According to HSE06, ZnMg2CdSeTe3 (Amm2) has an E_form of -0.85 eV per atom.

At the HLE16 level, TlY2CsS4 (P-6m2) shows a directional harmonic mean hole mass ⟨1/mh*⟩⁻¹ of 1.192 m0.

According to r2SCAN, alpha-Ti has a cell volume per atom of 17.3 Å³/atom. As measured, it has a volume of 17.64 Å³/atom (diffraction).

At the PET-OMat-S (machine-learned potential) level, Au3Sn6BiSb2 (C2/m) (-0.75% uniaxial strain along [001]) shows an E(ε) − E(0) of 0.296 meV atom⁻¹ and an axial stress under uniaxial loading (tensile positive) of -0.453 GPa.

At the PBEsol level, AlCdAuS3 (Cm) shows a lowest zone-centre optic mode frequency (negative when imaginary) of -35.87 cm^-1.

At the LDA level, PtCaBN (P4/nmm) (cell parameters taken from CaNiBN) shows an average DOS within approximately ±0.2 eV of the Fermi level of 0.107 states/eV per atom.

At the GW (G₀W₀@PBE) level, HgCs2Se2 (I4/mmm) shows a computed Eg (direct) of 3.500 eV. Measurements on HgCs2Se2 (Pbam) find an optical gap of 3.0 eV (at an unstated temperature, by diffuse reflectance, on a powder).

At the RPA@r2SCAN level, h-MgO (P63/mmc) shows an E_form of -3.00 eV per atom. In experiments on MgO (Fm-3m), the formation enthalpy is -601.6 kJ/mol.